PBE gives cubic spinel CdV2O4 a max. atomic moment of 1.41 Bohr magnetons, a magnetisation μ_0M of 0.00 T and a FM stabilisation energy against the most favourable competing order of -30 meV per magnetic atom. As measured, CdV2O4 (I41/amd) has an ordered moment of 1.19 μB (powder, for V).
r²SCAN+rVV10 gives 2H-LiNbS2 (space group P63/mmc) a volume per atom of 15.7 Å³/atom. Experimentally, it has a volume of 15.49 Å³/atom (diffraction).